Computed values

With DFT-PBEsol, we obtain for VMoC2 (space group P4/mmm) (+0.75% biaxial strain in the (110) plane) a calculated band gap of 0.0 eV. With DFT-PBEsol, we obtain for the hafnium manganese germanide HfMnGe (space group No. 189) (+1.5% uniaxial strain along [0001]) a calculated band gap of 0.0 eV. With vdW-DF-C09, we obtain for ordered SnSe1.25S0.75 (space group No. 8) (Cm order with 50% unlike pairs) a calculated band gap of 0.6 eV. Calculations on Si2CGe (space group No. 115) (-1% uniaxial strain along [110]) with GFN1-xTB (tight binding) yield a calculated band gap of 0.3 eV. With revPBE+D3(BJ), we obtain for SnGeSi2O8 (space group Pmmm) a calculated band gap of 2.1 eV. Calculations on In2Ge2O7 (space group Fd-3m) (+2.4% uniaxial strain along [111]) with HSE06@PBE yield a calculated band gap of 2.6 eV. Experimentally, unstrained In2Ge2O7 (C2/m) has a band gap of 4.43 eV. Calculations on α-As2Te3 (space group C2/m) with DFT-HSE06 yield a calculated band gap of 0.7 eV. When it is measured, the band gap is 1.0 eV (monoclinic, 0 K). With DFT-PBEsol, we obtain for 2H-aluminum nitride (+2.4% uniaxial strain along [11-20]) a calculated band gap of 3.9 eV. Measurements on unstrained AlN (2H, P63mc) find a band gap of 6.2 eV (300 K). Calculations on Cd3SnS2Te2 (space group No. 123) with DFT-r2SCAN yield a calculated band gap of 0.0 eV. With PBE0+D3(BJ), we obtain for ordered Mg0.25Zn0.75O (space group No. 115) (+4.5% uniaxial strain along [110]) a calculated band gap of 3.6 eV. Experimentally, Mg0.25Zn0.75O (alloy, P63mc) has a band gap of 3.83 eV (film, optical absorption). With HSE06@PBE, we obtain for NaH2N (space group I-4) (at 2 GPa) a calculated band gap of 3.6 eV. Calculations on indium bismuthide (space group No. 166) with PW91 yield a calculated band gap of 0.0 eV. Calculations on TiTaCo8Cu2 intermetallic (space group No. 160) with vdW-DF-C09 yield a calculated band gap of 0.0 eV. With GFN1-xTB (tight binding), we obtain for HfTi3O8 (space group Cm) (-1.2% biaxial strain in the (010) plane) a calculated band gap of 1.9 eV. Calculations on 4H-germanium (+1.2% biaxial strain in the (0001) plane) with DFT-HSE06 (remark: doubtful: the step to a band edge, which was taken from another method's bands, may not hold here) yield a calculated band gap of 0.0 eV. Calculations on Ni3Ag3Sn2 intermetallic (space group No. 25) (+1.6% uniaxial strain along [001], other dimensions held) with DFT-PBE yield a calculated band gap of 0.0 eV. Calculations on orthorhombic Ag3Sn (+4.5% biaxial strain in the (010) plane, other dimensions held) with DFT-PBEsol yield a calculated band gap of 0.0 eV. Measurements on unstrained Ag3Sn (Pmmn) find a band gap of 0 eV (a metal, no gap). With revPBE, we obtain for MgCdSTe (space group No. 160) (-1% biaxial strain in the (11-20) plane) a calculated band gap of 0.8 eV. With revPBE, we obtain for the indium gallium yttrium nitride InGa4YN6 (space group No. 8) a calculated band gap of 1.4 eV. Calculations on the barium yttrium indium selenide Ba2YInSe5 (space group No. 36) with DFT-r2SCAN yield a calculated band gap of 1.6 eV. Experimentally, it has a band gap of 2.31 eV (powder, diffuse reflectance). With optB88-vdW, we obtain for TiPdSn intermetallic (space group No. 216) (on the lattice of HfPdSn) a calculated band gap of 0.5 eV. With optB88-vdW, we obtain for the chromium molybdenum nitride CrMoN2 (space group No. 164) (-0.75% biaxial strain in the (11-20) plane) (remark: doubtful) a calculated band gap of 0.0 eV. With GW (G₀W₀@PBE), we obtain for wurtzite gallium(III) phosphide (-2.4% uniaxial strain along [0001], other dimensions held) a calculated band gap of 1.9 eV. Experiment gives GaP (P63mc) a band gap of 2.19 eV (nanostructure, film, 10 K, photoluminescence excitation). Calculations on the magnesium mercury zinc sulfide MgHg3Zn4S8 (space group No. 6) with DFT (LDA) yield a calculated band gap of 0.5 eV. With DFT-PBEsol, we obtain for Zr3SiO8 (space group No. 215) a calculated band gap of 3.9 eV. With HSE06+D3(BJ), we obtain for the silver gold nitride AgAu2N (space group No. 123) (+1% biaxial strain in the (001) plane) a calculated band gap of 0.7 eV. Calculations on In2CO (space group No. 123) with DFT (LDA) yield a calculated band gap of 0.0 eV. Calculations on B6N5Sb (space group No. 155) with PBE0@PBE yield a calculated band gap of 2.1 eV. With HSE06@PBE, we obtain for calcium cyanamide (space group No. 166) a calculated band gap of 4.7 eV. Calculations on Rb2Mg2SbBi (space group P4mm) with PBEsol+D3 yield a calculated band gap of 0.8 eV. With DFT-HSE06, we obtain for the cadmium titanium tin oxide Cd2TiSnO6 (space group No. 146) (+2% biaxial strain in the (0001) plane) a calculated band gap of 3.6 eV. Calculations on Sn2GeSiO8 (space group C2/m) with HSEsol yield a calculated band gap of 3.3 eV.